First-principles data

Calculations on TlCaRhI6 (P312) with hybrid DFT (HSE06) yield a calculated band gap of 2.03 eV.
With LMBJ, we obtain for B2CTe (No. 122) a calculated band gap of 0.89 eV.
With DFT (r2SCAN), we obtain for Ru2SrS4O2 (No. 5) (+1% biaxial strain in the (001) plane) a calculated band gap of 0.00 eV.
With DFT (r2SCAN), we obtain for SrCaCuGa (Amm2) (on the lattice of SrCaPdGa) a calculated band gap of 0.00 eV.
With BEEF-vdW, we obtain for Na3HgF6 (R3) a calculated band gap of 0.00 eV.
With hybrid DFT (HSE06), we obtain for GeSSe (No. 164) a calculated band gap of 0.69 eV.
With DD-r2SCANH, we obtain for SrBaRbO6Cl (No. 160) a calculated band gap of 4.48 eV.
With HSE06+D3, we obtain for GaInS3 (No. 36) (-1.5% biaxial strain in the (010) plane) (remark: doubtful: the cell isn't fully relaxed) a calculated band gap of 3.09 eV. Measurements on unstrained GaInS3 (P61) find a band gap of 2.73 eV (imaging spectroscopic ellipsometry).
With DSH, we obtain for Mg3Zn2O5 (C2/m) (+1.5% biaxial strain in the (010) plane, other dimensions held) a calculated band gap of 5.68 eV.
Calculations on Sn2Ag4Se3STe2 (No. 1) with GW (G0W0@r2SCAN) yield a calculated band gap of 0.62 eV.
Calculations on Ge3C (R3m) with OFR2 yield a calculated band gap of 0.00 eV.
With HSE06+D3(BJ), we obtain for 2H-WSe2 (No. 194) (at 1 GPa) a calculated band gap of 1.41 eV. When WSe2 (layer-type, P63/mmc) at ambient pressure is measured, the band gap is 1.2 eV.